Computed values

Ga5N2P2As (Imm2) | WC (remark: doubtful: it includes the strain energy of another functional's geometry) | formation energy -0.3 eV per atom
Ba3Sr3Pb2SbGe3 (C2) | DFT-r2SCAN | DOS within ~0.4 eV of E_F 0.491 states/eV per atom
discandium carbide (P-3m1), -2.25% biaxial strain parallel to (0001), zero out-of-plane strain | DFT-r2SCAN | DOS within ~0.2 eV of E_F 0.708 states/eV per atom | mean Fermi speed 2.272 10⁵ m/s | strain-induced change in total energy 15.11 meV per atom | average in-plane stress (σ_xx + σ_yy)/2 (tensile > 0) -6.304 GPa
Be3CdHg3S7 (R3m) | DFT-PBEsol | formation energy -0.5 eV per atom
WRuCoAl (Pmmm) | DFT (LDA) | lowest zone-center optical phonon frequency (negative if imaginary) 93.58 cm^-1
B2 CoGa (Pm-3m), at 10 GPa | vdW-DF3-opt2 | DOS within ~0.2 eV of E_F 0.674 states/eV per atom | mean Fermi speed 2.712 10⁵ m/s
WTi2S2Se2Te2 (P3m1) | DFT-r2SCAN | computed VBM–CBM gap 0.0 eV
TeOI2 (Pmmn) | rev-vdW-DF2 | average electron effective mass 0.36 mₑ
4H-SnS2 (P63mc), -1% uniaxial strain along [11-20] | HSE06+D3 | computed VBM–CBM gap 2.2 eV; vs observed: unstrained SnS2 (4-layer polytype, P63mc): band gap 2.22 eV (optical absorption)
VPt2Ge (I4/mmm), same cell size and shape as VNi2Ge | DFT-PBEsol | DOS within ~0.2 eV of E_F 0.637 states/eV per atom | mean Fermi speed 3.728 10⁵ m/s | spin polarization around the Fermi energy 18.73 % | max. atomic spin moment m_s 0.993 μB
Sc3AsSeS (Imm2), (001)-plane biaxial strain: -1.5% | WC+SOC | DOS within ~0.2 eV of E_F 0.454 states/eV per atom
half-Heusler NdNiBi | N12 | total magnetic moment per atom 1.1 μ_B/atom
Tl5HF4 (C2/m) | PET-MAD-S 1.6 (machine-learned potential) (remark: without LO-TO splitting) | highest-frequency Γ mode without LO–TO splitting 413 cm^-1
HfAg (P4/nmm) | RPA@r2SCAN (remark: doubtful: it includes the strain energy of another functional's geometry) | formation energy -0.1 eV per atom
zinc silicon phosphide (Aem2), same cell size and shape as ZnGeP2 | DFT-HSE06 | computed VBM–CBM gap 1.0 eV; vs observed: unstrained ZnSiP2 (I-42d): band gap 2.13 eV (77 K, pseudodirect or indirect, weak, E perpendicular to c, possibly defect-related, absorption)
C5FeO5 (C2/c), under 4 GPa pressure | rVV10 | mean atomic volume 13 Å^3/atom; vs observed: C5FeO5 (C2/c) at ambient pressure: volume 16.01 Å³/atom (diffraction)
Hf2Ti2Al3 (P6/mmm), [1-100] axis strained uniaxially by +1.5% | LAK | DOS within ~0.2 eV of E_F 0.401 states/eV per atom
AgAuIn2S4 (P2221) | DFT-r2SCAN (remark: doubtful: it includes the strain energy of another functional's geometry) | formation energy -0.5 eV per atom
B1 zinc sulfide, (001)-plane biaxial strain: -2.4% | DFT-r2SCAN | n(193 nm) 1.837 | optical extinction coefficient at a wavelength of 193 nm 2.549; vs observed: unstrained ZnS (sphalerite, F-43m): refractive index 2.37 (at 589 nm)
Zr8In4GaSn3 (I4/mmm) | PET-OMat-S (machine-learned potential) | elastic constant C44 60.91 GPa | VRH Poisson's ratio 0.335 | polycrystalline longitudinal elastic wave velocity v_l 4.278 km s⁻¹ | shear sound speed (polycrystalline) 2.131 km s⁻¹ | θ_D from elastic constants 254.4 K
CsRbIrCl4Br2 (I-4m2), +2.4% biaxial strain in the (001) plane | AM05 | spin polarization around the Fermi energy -62.21 % | max. atomic spin moment m_s 0.570 μB
Ag2AlGaSe4 (I-4) | DFT-r2SCAN | mean atomic volume 25 Å^3/atom
C5H9NO6S (P-1), [001] axis strained uniaxially by +3% | MS-PBEl | computed VBM–CBM gap 3.6 eV
LaLiCdAs2 (P3m1), (0001)-plane biaxial strain: -0.75% | WC | harmonic mean of the directional hole effective masses 0.230 mₑ
NbWAu8 (P4/m) | DFT-PBEsol | reflectivity R(λ = 589 nm) 51.40 % | optical extinction coefficient at a wavelength of 589 nm 2.870
TiAgAl3 (P3m1), under 10 GPa pressure | OFR2 | mean atomic volume 16 Å^3/atom
Ni2SSe (I-4m2) | N12-SX (remark: doubtful: it includes the strain energy of another functional's geometry) | energy relative to the ordered P-4m2 structure 13.70 meV per atom
Ti2Si3C5 (I-4m2) | DFT-PBEsol | formation energy -0.1 eV per atom
Cu4CdSi2S7 (C2) | evGW@r2SCAN | computed lowest direct bandgap 2.213 eV
Sr2MgIn3 (Cm) | GAM (remark: doubtful: it includes the strain energy of another functional's geometry) | formation energy -0.1 eV per atom
strontium hexafluorosilicate (R-3) | sX-LDA | computed VBM–CBM gap 10.1 eV
SrCaAu2Si2 (P-3m1) | PET-OMat-S (machine-learned potential) | lowest zone-center optical phonon frequency (negative if imaginary) 50.24 cm^-1